Simulation summary

formula, space group, system, theory, remark, result, measured
Ga2SeTe2, "Imm2, No. 44", -, PET-MAD-S 1.6 (machine-learned potential), without LO-TO splitting, highest zone-center phonon frequency 261 cm⁻¹, -
VMoSi3Ge, "Cm, No. 8", "+4.5% biaxial strain in the (100) plane, other dimensions held", LDA, -, "density of states within about 0.2 eV of the Fermi level 0.379 states/eV per atom; energy relative to the unstrained cell 69.15 meV/atom; mean in-plane stress, positive in tension 16.89 GPa", -
ordered Mg0.2Cd0.8Te, "Imm2, No. 44", -, LDA, doubtful: it includes the strain energy of another functional's geometry, formation energy -0.43 eV per atom, -
In3GaP3Sb, "R3m, No. 160", "+3% uniaxial strain along [1-100], other dimensions held", r2SCAN, -, lowest optical phonon at the zone centre (negative if imaginary) 40.56 cm⁻¹, -
Mg-Y-Ni-Cu compound MgYNiCu, "F-43m, No. 216", -, r2SCAN, -, density 5.623 g/cm³; mean distance to the nearest neighbour 2.827 Å; lattice constant a 6.528 Å; mean distance from the Y site to its 8 nearest neighbours 2.827 Å, -
scandium selenide (Sc2Se), "P63mc, No. 186", on the lattice of Sc2S, LDA, -, density of states within about 0.2 eV of the Fermi level 0.822 states/eV per atom, -
TiNiB4, Cmmm, -, WC, -, density of states within about 0.4 eV of the Fermi level 0.312 states/eV per atom, -
Mg-Cu-Au compound Mg2CuAu4, "I4/mmm, No. 139", -, optB86b-vdW, -, volume 17.7 Å³ per atom, -
CdMn4Se4Te, "Cm, No. 8", on the lattice of CdZn4Se4Te, PBEsol, -, mean distance to the nearest neighbour 2.479 Å; mean distance from the Mn site to its 4 nearest neighbours 2.500 Å, -
In2AlPSb2, I-4m2, on the lattice of In2GaPSb2, r2SCAN, -, mean distance to the nearest neighbour 2.634 Å; mean distance from the Al site to its 4 nearest neighbours 2.665 Å, -
strontium oxide (SrO), "P63mc, No. 186", -, LDA, -, mean electronic relative permittivity 3.419; long-wavelength refractive index (mean over directions) 1.849; birefringence (extraordinary less ordinary index) 0.018, "SrO (Fm-3m): refractive index = 1.87 (at 589.3 nm, 293 K); SrO (rocksalt, Fm-3m): electronic permittivity = 3.46"
Cu-Al compound Cu2Al, "Cmc21, No. 36", -, PBEsol, -, density of states within about 0.2 eV of the Fermi level 0.300 states/eV per atom, -
HfSiO4, I41/amd, -, MACE-MPA-0 (machine-learned potential), -, volume 11.0 Å³ per atom, volume = 10.73 Å³/atom (diffraction)
Sr2CdAsSb, "Cmc21, No. 36", +0.5% biaxial strain in the (010) plane, HSE06, -, volume 31.8 Å³ per atom, -
BiTeF, "R-3m, No. 166", -, PBEsol, -, elastic constant C13 35.30 GPa; elastic constant C33 126.5 GPa; elastic constant C44 5.56 GPa; Poisson's ratio (Hill average) 0.381, -
lanthanum palladium manganese germanide (LaPdMnGe2), "I-4m2, No. 119", "+2% biaxial strain in the (110) plane, other dimensions held", PBEsol, without LO-TO splitting, highest zone-center phonon frequency 220 cm⁻¹, -
Sc2B, P-3m1, -, optPBE-vdW, -, volume 21.0 Å³ per atom, -
ScBr2I, "C2/m, No. 12", -, sX-LDA, -, volume 31.8 Å³ per atom, -
YGaOSe2, "P4/nmm, No. 129", -, r2SCAN, without LO-TO splitting, highest zone-center phonon frequency 512 cm⁻¹, -
Ga2SbTe4, "I4/m, No. 87", -, LDA, -, density of states within about 0.2 eV of the Fermi level 0.660 states/eV per atom, -
CuPF6, "Fm-3m, No. 225", -, r2SCAN, -, mean electron effective mass 0.56 electron masses, -
strontium cadmium bismuth fluoride (SrCdBiF), "P4/nmm, No. 129", -, PBEsol, -, volume 23.8 Å³ per atom, -
AgGaSiSe4, "I-4, No. 82", -, SG4, doubtful: it includes the strain energy of another functional's geometry, formation energy -0.40 eV per atom, -
Ru-Rh-Al compound Ru3RhAl4, "Cmmm, No. 65", -, BEEF-vdW, -, density of states within about 0.2 eV of the Fermi level 0.687 states/eV per atom, -